First-principles data

With vdW-DF3-opt2, we obtain for orthorhombic Ba2Ga intermetallic (space group #62) a formation energy per atom of -0.26 eV atom⁻¹.

Calculations on monoclinic In15WSe16S8 (space group #8) with r2SCAN+rVV10 yield a calculated Eg of 0.72 eV.

Calculations on Ti4O5 (space group I4/m) with r2SCAN+rVV10 yield an elongation of the Wulff shape of 1, a flatness of the Wulff polyhedron of 1.019, a relative area of the most exposed facet family in the Wulff construction of 60 %, a weighted surface energy γ̄ (Wulff shape) of 1.43 J/m^2, a 5 nm particle formation energy of -2.887 eV atom⁻¹ and an equilibrium crystal shape (ECS) sphericity Ψ of 0.85.

With r²SCAN, we obtain for a (0001) slab of trigonal Hf6CN (space group #163) a work function Φ of 4.46 eV.

Calculations on the (110) surface of KBi4Cu3W8O32 (space group P-1) with r²SCAN yield a surface energy of 0.48 J/m^2.

Calculations on trigonal Li2MnN2 (lithium manganese nitride) (space group #164) with r2SCANh yield a formation energy per atom of -0.58 eV atom⁻¹.

With r²SCAN, we obtain for NiPdSi2 (space group Pmn21) a crystallographic density Dx of 6.85 g cm⁻³, an energy above the convex hull of competing phases of 68 meV/atom, an atomisation energy per atom of 4.96 eV atom⁻¹ and an electronic DOS g(EF) of 0.26 per eV per atom.

Calculations on monoclinic Ag2Al2Te3S (space group #5) with a search for surface states (r2SCAN+rVV10) (remark: may differ on a face or cut of like energy) yield a calculated Eg(surface, semilocal) of 1.70 eV.

With HSE06, we obtain for hexagonal dizirconium silicide (Zr2Si) (space group #189) a calculated Eg of 0.00 eV. In experiments on Zr2Si (tetragonal, I4/mcm), the band gap is 0 eV (metallic, no gap).

Calculations on monoclinic NaSr7Rh8Te8O48 (space group #5) with HSE06 yield a calculated Eg of 0.19 eV.

Calculations on MgBe2S3 (space group Cc) (carriers: electrons) with HSE06 yield a min[E_CB2(k) − E_CB1(k)] for k near the CBM (HSE06, up to 5 eV) of 1.94 eV.

Calculations on a (311) slab of cubic LiCu2 intermetallic (space group #227) with r²SCAN yield a work function Φ of 3.89 eV.

With r²SCAN, we obtain for tetragonal OsPdAl2 intermetallic (space group #123) a crystallographic density Dx of 10.54 g cm⁻³, an energy above the convex hull of competing phases of -11 meV/atom, an atomisation energy per atom of 5.60 eV atom⁻¹ and an electronic DOS g(EF) of 0.24 per eV per atom.

Calculations on hexagonal YGa2 intermetallic (space group #191) with r²SCAN yield a formation energy per atom of -0.77 eV atom⁻¹. Measurements on it find a formation enthalpy of -204 kJ/mol (give or take 0.024, by direct synthesis calorimetry).

With r2SCAN+rVV10, we obtain for monoclinic Ca2MgTeO6 (space group #14) a bulk modulus B of 145 GPa.

With r²SCAN, we obtain for C14 YMg2 (space group P63/mmc) a calculated Eg of 0.00 eV.

With r²SCAN, we obtain for tetragonal scheelite BiVO4 (space group I41/a) a crystallographic density Dx of 7.06 g cm⁻³, an energy above the convex hull of competing phases of -61 meV/atom and an atomisation energy per atom of 5.17 eV atom⁻¹. In the lab, BiVO4 (pucherite, Pbcn) shows a density of 6.57 g/cm³.

Calculations on Bi12FeTa3O28 (space group P1) with r²SCAN yield a bulk modulus B of 102 GPa.

Calculations on tetragonal PtTe (platinum telluride) (space group #84) with r2SCAN+rVV10 yield a G of 27 GPa and a Young's modulus (Y) of 75 GPa.

Calculations on rhombohedral ordered Mg0.5Cd0.5O (space group #166) with DD-RSH-CAM with spin-orbit coupling yield a calculated Eg of 4.10 eV.

Calculations on cubic In4Sb3N (space group #215) with r²SCAN yield a magnetic moment per atom of 0.00 μ_B/atom.

With r²SCAN, we obtain for a (111) slab of orthorhombic bismuth calcium niobate (CaBi2Nb2O9) (space group #36) a surface energy of 0.92 J/m^2.

Calculations on tetragonal YAg8Al7Te16 (yttrium silver aluminum telluride) (space group #82) with HSEsol yield a calculated Eg of 2.13 eV.

Calculations on AlAsO4 (space group P3121) with HSE06 yield a min[E_CB2(k) − E_CB1(k)] for k near the CBM (HSE06, up to 5 eV) of 1.17 eV.

With r²SCAN, we obtain for a (11-1) slab of monoclinic La5Au2 intermetallic (space group #15) a surface energy of 0.85 J/m^2.

With r2SCAN0, we obtain for BaSr4Ca11O16 (space group I4/mmm) an atomic volume of 15.0 Å3/atom.

With r2SCAN+rVV10, we obtain for Sr3Zn2Bi4 (space group C2/m) a crystallographic density Dx of 7.26 g cm⁻³, an energy above the convex hull of competing phases of 25 meV/atom, an atomisation energy per atom of 2.86 eV atom⁻¹ and an electronic DOS g(EF) of 0.17 per eV per atom.

Calculations on monoclinic CuSbTe (space group #12) with HSE06 yield a calculated smallest direct band-gap energy Eg,dir of 0.46 eV and a calculated SOC-corrected band gap of 0.00 eV.

With r2SCAN+U, we obtain for monoclinic Bi7Cu16HfO32 (bismuth copper hafnium oxide) (space group #5) (remark: the magnetic order is undecided) a maximum on-site magnetic moment of 0.63 Bohr magnetons, a magnetic polarization J of 0.09 T, a magnitude of the spin polarisation P at the Fermi energy of 92 % and a ferromagnetic stabilization energy relative to the lowest competing magnetic order of -5 meV per magnetic atom.

With GW (G₀W₀@r2SCAN), we obtain for Ga4SnSb2Te (space group I-42m) (start: r²SCAN) a calculated Eg of 0.60 eV.

With r2SCAN+U ΔSCF, scaled to measurement, we obtain for rhombohedral CaLa2GeO6 (space group #148) an est. first 4f-to-5d transition energy of Ce(III) in absorption of 4.23 eV.

With r²SCAN, we obtain for monoclinic Gd3(BO3)2F3 (space group #15) an atomic volume of 11.6 Å3/atom.